Simulation summary

Na₃VH₆ (space group R3̄); HSE06 (remark: doubtful: the run may have ended in a false, metastable or unconverged electronic or spin state); calculated band gap 0.00 eV
LiYSSe (space group R3m); HSE06; calculated band gap 2.64 eV
ordered Zr₀.₅Ti₀.₅Te₂ (space group P2/m), ε_[001] = -3%, uniaxial; LDA; calculated band gap 0.00 eV
CaNi2As2 (space group I4/mmm); HSE06; calculated band gap 0.00 eV; vs experimental value: band gap 0 eV (a metal, no gap)
AgTlTe (space group Pnma), +1.6% biaxial strain in the (001) plane; PBEsol; calculated band gap 0.46 eV
Cu₂In₂SeSTe₂ (space group C2); vdW-DF3-opt1 (remark: doubtful: the gap is so narrow that the bands may be crossed or inverted); calculated band gap 0.03 eV
AgNiZn2 (space group P4/mmm); vdW-DF-cx; calculated band gap 0.00 eV
PtAl₄Sn (space group P4/mmm); HSE12s; calculated band gap 0.00 eV
Cd₂HgZnTe₄ (space group Pmm2); LDA (VWN) (remark: doubtful: the gap is so narrow that the bands may be crossed or inverted); calculated band gap 0.07 eV
KAuO₂ (potassium aurate) (space group Cmcm); PBEsol+D3(BJ); calculated band gap 1.46 eV
Cd3AlB8 (space group P6/mmm); r2SCAN; calculated band gap 0.00 eV
CsLiTe (space group Pnma); EV93; calculated band gap 2.96 eV
GeSi3 (space group R-3), +1% biaxial strain in the (0001) plane, other dimensions held; LDA; calculated band gap 0.00 eV
BaSr₅Ni₂O₈ (space group C2); GW (G0W0@r2SCAN); calculated band gap 2.88 eV
ZrF4 (space group Fdd2); PBEsol; calculated band gap 6.27 eV
Pb3CdSTe3 (space group R3m); LDA; calculated band gap 0.47 eV